Calculated properties

- SrCoAlO₆ (#163): PET-OMat-S (machine-learned potential) (remark: without LO-TO splitting) highest optical phonon frequency at Γ 602 cm⁻¹
- YCo₂NiGa₄ (#166), -1% uniaxial strain along [0001]: r2SCAN+rVV10 density of states N(E) averaged over approximately E_F ± 0.2 eV 0.520 states/eV per atom, strain energy 0.709 meV/atom, stress along the uniaxial loading direction (positive for tension) -1.560 GPa
- TiGaH₆ (#166): HSE06 calculated E_g 0.00 eV
- Na2VS2F (C2/m), at 16 GPa: r2SCAN net spin moment 0.00 μB/atom
- LaCeMn2Al6 (Fm-3m): PBEsol mass density 4.810 g/cc, average nearest-neighbour interatomic distance 2.471 Å, a-axis length 9.128 Å, mean Ce-site bond distance (CN = 12) 3.227 Å
- CaNi2Sb2O4Se2 (I4/mmm): r2SCAN+rVV10 density of states N(E) averaged over approximately E_F ± 0.4 eV 0.457 states/eV per atom
- NiTi₂S₄ (#12): r2SCAN density of states N(E) averaged over approximately E_F ± 0.4 eV 0.450 states/eV per atom, G_H 56.95 GPa, E_Hill 143.1 GPa, Poisson's ratio ν_H in the Hill approximation 0.256, longitudinal wave velocity of the polycrystalline aggregate 6.441 km s⁻¹, transverse wave speed c_T in a polycrystalline solid 3.688 km s⁻¹
- Pb₃Hg₂Se₂Te₃ (#160): rSCAN (remark: doubtful: it includes the strain energy of another functional's geometry) ΔE_f -0.34 eV atom⁻¹
- Ca₂Ir₃As₄ (#99), +0.75% uniaxial strain along [001]: PBEsol volume 18.7 Å³/atom
- V₃Ge (#223), on the lattice of V3Sn: r2SCAN lowest optical phonon frequency at Γ (imaginary shown as negative) 115.9 cm⁻¹
- Ba₂SbAsO₆ (#8): SevenNet-l3i5+D3(BJ) (machine-learned potential) (remark: without LO-TO splitting) highest optical phonon frequency at Γ 691 cm⁻¹
- Ti₂W₃Ni (#5), at 2 GPa: HSE06 volume 15.2 Å³/atom
- Hf₂TaRu (#123): LDA density of states N(E) averaged over approximately E_F ± 0.2 eV 0.883 states/eV per atom, mean Fermi velocity ⟨v_F⟩ 4.279 10⁵ m/s
- Mg₄LaAl₃ (#123), -3% biaxial strain in the (100) plane, other dimensions held: PBEsol calculated E_g 0.00 eV
- TiCo₆Si₅ (#65), at 1.5 GPa: PBEsol density of states N(E) averaged over approximately E_F ± 0.4 eV 0.758 states/eV per atom, largest local magnetic moment (spin contribution) 0.000 μB
- MgLa₂Cu₃Al₄ (#115), -3.6% biaxial strain in the (100) plane: LDA density of states N(E) averaged over approximately E_F ± 0.2 eV 0.656 states/eV per atom
- Heusler VFe₂Al, +0.5% biaxial strain in the (001) plane: AM05 density of states N(E) averaged over approximately E_F ± 0.2 eV 0.119 states/eV per atom
- ordered Zn₀.₅Cd₀.₅Se₀.₂₅Te₀.₇₅ (#38): BLYP m_e* 0.06 m₀
- PbMg₄SSe₄ (#160): PBEsol m_e* 0.30 m₀
- Ga₄AlInN₆ (#146): GFN1-xTB (tight binding) volume 13.4 Å³/atom
- Pb₂FeNbO₆ (#225): optB86b-vdW+SOC (remark: not the ground state) net spin moment 0.49 μB/atom
- TiMnO3 (R3c): r2SCAN (remark: not the ground state) mass density 4.675 g/cc, average nearest-neighbour interatomic distance 1.916 Å, a-axis length 5.191 Å, cell length c 13.77 Å, mean Mn-site bond distance (CN = 6) 2.181 Å; vs expt.: density = 4.68 g/cm³ (LiNbO3 structure (MnTiO3-II)), a = 5.205, c = 13.7 Å
- Al5P3As2 (C2): PBEsol (remark: without LO-TO splitting) highest optical phonon frequency at Γ 426 cm⁻¹
- Cs₂TlCl₅ (#107), +0.75% uniaxial strain along [110]: HLE16 m_e* 1.34 m₀
- V₅CuCo₄ (#123): PBEsol ΔE_f -0.11 eV atom⁻¹
- ordered Ba₁.₅Ca₀.₅GeO₄ (#164): r2SCAN ΔE_f -2.78 eV atom⁻¹
- VPtGa (P63/mmc): PBEsol (remark: not the ground state; doubtful) volume 14.1 Å³/atom
- TiTlBr6 (R-3): rSCAN density of states N(E) averaged over approximately E_F ± 0.2 eV 0.451 states/eV per atom
- rubidium germanium trichloride (#63): HSE06 volume 28.4 Å³/atom; vs expt.: RbGeCl3 (P21/m): volume = 30.86 Å³/atom (diffraction)
- Pd₃AgSn₂Sb₆ (#148): AM05 density of states N(E) averaged over approximately E_F ± 0.4 eV 0.508 states/eV per atom
- Rh₃PtCu₄ (#10), at 8 GPa: PBEsol volume 12.4 Å³/atom
- Ni₃CuAl₂ (#156): EAM (force field) (remark: doubtful: it relaxed to a cell whose proportions differ from the given one's by over 8%) G_H 29.35 GPa, E_Hill 76.47 GPa, elastic stiffness coefficient c11 117.6 GPa, elastic stiffness coefficient c12 44.82 GPa, elastic stiffness coefficient c13 31.52 GPa, elastic stiffness coefficient c33 130.4 GPa